When NaYbSe<sub>2</sub> (space group R-3m) is calculated with PBE, the a-axis length is 4.079 Å, the unit-cell parameter c is 20.98 Å, the ρ is 5.833 g/cm3 and the mean nearest-neighbor separation is 2.886 Å. When it is measured, a = 4.057 Å (single crystal, 298 K, single-crystal X-ray diffraction).
When AlTaO4 (space group Cmmm) (-1% biaxial strain in the (100) plane) is calculated with PBE, the a-axis length is 6.453 Å, the cell length b is 6.523 Å, the unit-cell parameter c is 2.974 Å, the ρ is 7.214 g/cm3, the mean nearest-neighbor separation is 1.946 Å and the shortest Al–neighbor distance in the first coordination shell is 1.936 Å. Measurements on unstrained AlTaO4 (alumotantite, Pbcn) find a density of 7.47 g/cm³.
When TiPtIr<sub>2</sub>Si<sub>4</sub> (space group Pm) (+3% axial strain in the [001] direction) is calculated with PBEsol, the a-axis length is 5.418 Å, the cell length b is 3.485 Å, the unit-cell parameter c is 6.295 Å, the ρ is 10.34 g/cm3, the mean nearest-neighbor separation is 2.430 Å and the shortest Ir–neighbor distance in the first coordination shell is 2.362 Å.
We ran PBEsol on α-Si<sub>3</sub>N<sub>4</sub> (space group P31c) (-1.5% biaxial strain parallel to (11-20)) and found that its a-axis length is 7.708 Å, its unit-cell parameter c is 5.551 Å, its ρ is 3.221 g/cm3, its mean nearest-neighbor separation is 1.721 Å, its shortest Si–neighbor distance in the first coordination shell is 1.710 Å and its maximum first-shell Si–neighbour separation r<sub>max</sub> is 1.747 Å. In the lab, unstrained Si3N4 (hexagonal, P31c) shows a = 7.748, c = 5.618 Å (298 K, hexagonal form with the longer c axis). In the lab, unstrained Si3N4 (α, P31c) shows a density of 3.19 g/cm³.
We ran PBE+D3(BJ) on 1T-PtSe<sub>2</sub> and found that its a-axis length is 3.772 Å, its unit-cell parameter c is 4.820 Å, its ρ is 9.871 g/cm3, its mean nearest-neighbor separation is 2.526 Å, its shortest Pt–neighbor distance in the first coordination shell is 2.526 Å and its maximum first-shell Pt–neighbour separation r<sub>max</sub> is 2.526 Å. In the lab, it shows a = 3.732, c = 5.072 Å (CdI2 type) and a density of 9.53 g/cm³.
We ran PBE on YbMg<sub>2</sub>SbBi (space group P3m1) (-0.75% axial strain in the [0001] direction) and found that its a-axis length is 4.727 Å, its ρ is 6.281 g/cm3, its mean nearest-neighbor separation is 2.976 Å and its shortest Mg–neighbor distance in the first coordination shell is 2.889 Å.
We ran r2SCAN+rVV10 on AlBP2 (space group P-3m1) and found that its a-axis length is 3.194 Å, its unit-cell parameter c is 12.50 Å, its ρ is 2.999 g/cm3 and its mean nearest-neighbor separation is 2.183 Å.
When MgIn<sub>3</sub> (space group Pm-3m) is calculated with PBEsol, the a-axis length is 4.571 Å, the ρ is 6.410 g/cm3 and the mean nearest-neighbor separation is 3.232 Å. When MgIn3 (Pm-3m) is measured, a = 4.6 Å (L1_2 (AuCu3 type)).
When Mg2Cd3Zn3O8 (space group P3m1) (-1.2% biaxial strain in the (11-20) plane) is calculated with PBEsol, the a-axis length is 3.337 Å, the unit-cell parameter c is 21.78 Å, the ρ is 5.537 g/cm3, the mean nearest-neighbor separation is 1.997 Å, the shortest Cd–neighbor distance in the first coordination shell is 2.142 Å and the maximum first-shell Cd–neighbour separation r<sub>max</sub> is 2.202 Å.
When Sn3GeO4 (space group C2/m) is calculated with rev-vdW-DF2, the a-axis length is 5.394 Å, the cell length b is 5.382 Å, the unit-cell parameter c is 18.93 Å, the ρ is 5.956 g/cm3, the mean nearest-neighbor separation is 2.137 Å and the β (conventional cell) is 90.36 deg.
We ran r2SCAN on LaScAl2O6 (space group Imm2) (+1% uniaxial strain along [001]) and found that its a-axis length is 5.292 Å, its cell length b is 7.387 Å, its unit-cell parameter c is 5.279 Å, its ρ is 5.373 g/cm3, its mean nearest-neighbor separation is 1.964 Å and its shortest Al–neighbor distance in the first coordination shell is 1.868 Å.
We ran PBE on Sn (space group Pm-3m) (at 0.5 GPa) and found that its a-axis length is 3.080 Å, its ρ is 6.745 g/cm3, its mean nearest-neighbor separation is 3.080 Å and its smallest separation between any tin atom and another atom is 3.080 Å. When Sn (β, I41/amd) at ambient pressure is measured, the density is 7298.4 kg/m³, or 7.2984 g/cm³ (288 K).